compound; symmetry; case; theory; remark; result; experimental value
tetragonal ordered Cd0.25Zn0.75O; P-4m2; -; r²SCAN+D4; without LO-TO splitting; highest zone-center phonon 545 cm-1; -
In3Al3Sb2As4; P3m1; -3% biaxial strain in the (11-20) plane; DFT-LDA; doubtful: the gap is so narrow that the bands may be crossed or inverted; calculated smallest direct gap 0.068 eV; -
monoclinic SnHfGe2O7; C2; -; GGA-PBEsol; -; "mean electronic relative permittivity 4.535; long-wavelength refractive index (mean over directions) 2.130"; -
orthorhombic Bi4TeSO12; C222; -; HSE; doubtful: it includes the strain energy of another functional's geometry; energy of mixing from Bi2TeO6 and Bi2SO6 in the Ccce structure 24.21 meV/atom; -
rhombohedral ordered Cd0.2Zn0.8Se; R3m; -; r²SCAN; -; "lowest optical phonon at the zone centre (negative if imaginary) 31.05 cm⁻¹; mean lattice thermal conductivity at 300 K 6.908 W/(m K); lattice thermal conductivity across the c axis at 300 K 7.881 W/(m K); mean lattice thermal conductivity at 300 K with a single isotope of each element 7.150 W/(m K)"; -
hexagonal Ca3CuAl3Si2; P-62m; -; GGA-PBEsol; -; formation energy -0.44 eV/atom; -
orthorhombic Ca2SnO4; Pbam; pressurized to 9 GPa; r²SCAN; -; "lowest optical phonon at the zone centre (negative if imaginary) 112.5 cm⁻¹; mean electronic relative permittivity 3.660; long-wavelength refractive index (mean over directions) 1.913"; -
trigonal CsAu3S2; P-3m1; -; HSE; -; "density 6.641 g/cm³; mean distance to the nearest neighbour 2.589 Å; lattice constant a 6.381 Å; lattice constant c 5.587 Å; mean distance from the S site to its 3 nearest neighbours 2.320 Å"; a = 6.192 Å (single crystal, single-crystal diffraction)